Calculated properties

Compound & Symmetry & Case & lab value & Functional & Remark & Result \\
\hline
rhombohedral LaNiCu$_{2}$ & R3m & (11$\bar{2}$0) face, 4.1 Å thick film & - & DFT (r2SCAN) & - & average nearest-neighbor distance 2.382 Å; distance between the top and bottom atomic planes of the slab 2.234 Å; closest atom–atom distance 2.310 Å \\
triclinic In$_{2}$SeS & P1 & - & - & DFT (LDA) & - & calculated band gap E$_{g}$ 1.0 eV \\
α-zinc orthovanadate & - & gold-for-zinc substitution (Au$_{Zn}$) (site 2 of 2), 1/6 substitution & undoped Zn3V2O8 (Cmce): band gap = 2.96 eV (powder, UV-vis absorption edge with integrating sphere) & HSE12 & - & calculated width of the largest electronic gap close to E$_{F}$ 2.378 eV; calculated occupied-unoccupied gap 2.378 eV; net spin magnetisation per cell 1 μ_B; maximum spin magnetic moment on a single atom 0.578 μ_B \\
monoclinic Bi$_{2}$Se$_{3}$O$_{10}$ & C2/c & tellurium-for-selenium substitution (Te$_{Se}$) (4-fold site), 1/6 substitution & - & hybrid DFT (HSE06) & - & calculated width of the largest electronic gap close to E$_{F}$ 4.134 eV; calculated occupied-unoccupied gap 4.134 eV \\
wurtz-stannite MgCu$_{2}$SiS$_{4}$ & - & molybdenum-for-silicon substitution (Mo$_{Si}$), 1/4 substitution & - & TM & doubtful: it includes the strain energy of another functional's geometry & ΔE$_{sub}$ 1.9 eV \\
tetragonal Ti$_{2}$W & I4/mmm & (1 1 0) face, 11.3 Å thick film & - & hybrid DFT (HSE06) & - & density of states N(E) averaged over approximately E$_{F}$ ± 0.2 eV 0.995 states/eV per atom \\
orthorhombic MgZn$_{2}$S$_{2}$Se & Imm2 & (1 0 0) face, 5.8 Å thick film & - & hybrid DFT (HSE06) & - & calculated smallest direct gap 3.324 eV \\
orthorhombic Ca$_{2}$MgPAs & Cmc2$_{1}$ & - & - & r2SCAN+rVV10 & - & cell volume per atom 24 Å³/atom \\
Ti4NbC3N2 & R-3m & Cr substituting for Ti (site 1 of 2), 1 in 16 & - & DFT-PBEsol & - & density of states N(E) averaged over approximately E$_{F}$ ± 0.4 eV 0.319 states/eV per atom; spin polarization near the Fermi level -1.09 %; net spin magnetisation per cell 1.407 μ_B; maximum spin magnetic moment on a single atom 1.350 μ_B \\
tetragonal VMoRu & P4/nmm & (1 0 1) face, 11.5 Å thick film & - & DFT-PBEsol & - & surface energy per unit area 3.3 J/m^2 \\
Ni3Bi2Se2 & I213 & - & - & DFT (r2SCAN) & - & density of states N(E) averaged over approximately E$_{F}$ ± 0.4 eV 0.321 states/eV per atom \\
rhombohedral La$_{8}$AsTe$_{4}$S$_{3}$ & R$\bar{3}$m & neutral antisite arsenic on the sulfur sublattice (As$_{S}$), supercell size: 32 atoms & - & DFT-PBEsol & - & density of states N(E) averaged over approximately E$_{F}$ ± 0.4 eV 0.474 states/eV per atom \\
rhombohedral Sr$_{4}$Te$_{3}$ & R$\bar{3}$m & (11$\bar{2}$0) face, 11.5 Å thick film & - & hybrid DFT (HSE06) & doubtful: it includes the strain energy of another functional's geometry & surface energy per unit area 0.5 J/m^2 \\
cubic Sc$_{2}$IrCo & Fm$\bar{3}$m & (1 1 0) face, 4.4 Å thick film & - & DFT-PBEsol & - & E$_{vac}$ − E$_{F}$ 3.8 eV \\
tetragonal TaNb$_{2}$C$_{3}$ & P4/nmm & (1 0 0) face, 6.3 Å thick film & - & optB88-vdW & - & density of states N(E) averaged over approximately E$_{F}$ ± 0.2 eV 0.466 states/eV per atom \\
orthorhombic HfGa$_{2}$ & Cmmm & neutral hafnium-site vacancy (V$_{Hf}$), supercell size: 36 atoms & - & SCAN+rVV10 & - & density of states N(E) averaged over approximately E$_{F}$ ± 0.4 eV 0.348 states/eV per atom \\
tetragonal CaGa$_{4}$ & I4/mmm & - & - & BEEF-vdW & doubtful: it includes the strain energy of another functional's geometry & E$_{form}$ -0.3 eV per atom \\
tetragonal YGe$_{2}$TaO$_{8}$ & I$\bar{4}$ & - & - & DFT-PBEsol & - & calculated width of the largest electronic gap close to E$_{F}$ 3.393 eV; calculated occupied-unoccupied gap 3.393 eV \\
BeAg2SiTe2Se2 & C2 & - & - & LAK & - & E$_{form}$ -0.3 eV per atom \\
Be8Se5O3 & Cm & - & - & DFT (r2SCAN) & doubtful: the cell and its end members may not have kept one structure & energy of mixing ΔE$_{mix}$ (reference states: BeO and BeSe, both in space group P63mc) 326.2 meV per atom \\
NbMo3S4Se4 & Cm & sheet, 1 layer & - & HSE06+D3(BJ) & doubtful: it includes the strain energy of another functional's geometry & E$_{form}$ -0.8 eV per atom \\
orthorhombic Fe$_{2}$NiTe$_{2}$ & Ibam & nanosheet, 1 layer thick & - & rVV10 & - & cleaving energy 0.5 J/m^2 \\
Cu3NiO4 & Fmmm & - & - & DFT (r2SCAN) & - & density of states N(E) averaged over approximately E$_{F}$ ± 0.4 eV 0.227 states/eV per atom; spin polarization near the Fermi level -0.05 %; maximum spin magnetic moment on a single atom 0.642 μ_B; energy of mixing ΔE$_{mix}$ (reference states: CuO and NiO, both in space group P42/mmc) -35.95 meV per atom \\
Mg2Zn8Se2TeS7 & Pm & - & - & DFT-PBEsol & - & harmonic average of the effective mass of holes over crystal directions 0.363 m_0; energy of mixing ΔE$_{mix}$ (reference states: MgZn$_{4}$SeTe$_{4}$ and MgZn$_{4}$SeS$_{4}$, both in space group R3m) 8.402 meV per atom \\
monoclinic Hf$_{8}$C$_{4}$N$_{3}$ & C2/m & niobium-for-hafnium substitution (Nb$_{Hf}$) (next to 4 C and 1 N), 1/16 substitution & - & PBEsol+DMFT & - & largest screened d-shell local moment in the paramagnetic phase 0.082 μ_B; largest instantaneous d-shell moment m$_{inst}$ 1.666 μ_B \\
Co2B & I4/mcm & Al substituting for B, 1 in 8 & - & vdW-DF-cx & - & density of states N(E) averaged over approximately E$_{F}$ ± 0.4 eV 1.106 states/eV per atom; spin polarization near the Fermi level -47.61 %; net spin magnetisation per cell 14.55 μ_B; maximum spin magnetic moment on a single atom 0.987 μ_B \\
Nb8Ir & I4/mmm & (100) surface, 9.7 Å film & - & DFT-PBEsol & - & density of states N(E) averaged over approximately E$_{F}$ ± 0.2 eV 1.175 states/eV per atom \\
monoclinic Pt$_{3}$Se$_{4}$Te$_{2}$ & Cm & - & - & r2SCAN+D3(BJ) & - & unit-cell parameter a 12.27 Å; unit cell dimension b 3.849 Å; lattice parameter c 8.410 Å; ρ 9.704 g/cc; average nearest-neighbor distance 2.560 Å; angle β between the conventional lattice vectors a and c 94.87 ° \\
tetragonal KAg$_{2}$VO$_{4}$ & I$\bar{4}$2m & (1 0 0) face, 11.6 Å thick film & - & DFT (LDA) & - & electron affinity 4.6 eV \\
hexagonal ScPd$_{6}$Sn$_{2}$ & P$\bar{6}$2m & (10$\bar{1}$0) face, 12.9 Å thick film & - & SevenNet-0 (machine-learned potential) & - & surface energy per unit area 1.0 J/m^2 \\
tetragonal MgZnO$_{2}$ & P$\bar{4}$m2 & - & MgZnO2 (alloy, P63mc): band gap = 4.5 eV (film) & GW (G0W0 from r2SCAN) & - & calculated width of the largest electronic gap close to E$_{F}$ 3.807 eV; calculated occupied-unoccupied gap 3.807 eV \\
monoclinic Ti$_{3}$Ni$_{4}$Si$_{4}$ & C2/m & hafnium-for-titanium substitution (Hf$_{Ti}$) (6-fold site), 1/9 substitution & - & DFT-PBEsol & - & calculated occupied-unoccupied gap 0.000 eV \\